| compound | space group | case | experiment | theory | remark | calculated smallest direct gap [eV] |
|---|---|---|---|---|---|---|
| BN | Fmm2 | - | BN (hexagonal (layered), P63/mmc): smallest direct gap = 6.42 eV (film, 300 K, photocurrent excitation spectroscopy) | LDA (VWN) | - | 4.387 |
| TaNbO5 | I4mm | - | - | DFT-r2SCAN | - | 1.737 |
| HfSSe | P3m1 | at 1 GPa | - | PBE0 | - | 3.125 |
| macedonite (lead(II) titanate) | - | (001) in-plane biaxial strain of +3% | - | DFT-PBEsol | doubtful | 1.714 |